Calculated properties

Q: What does HSE06 give for L12 SnPd3 (space group Pm-3m) (+3% equibiaxial strain in (110))?
A: The volume is 16.5 Å³ per atom.
Measurements on unstrained SnPd3 (Pm-3m) find a volume of 15.61 Å³/atom (diffraction).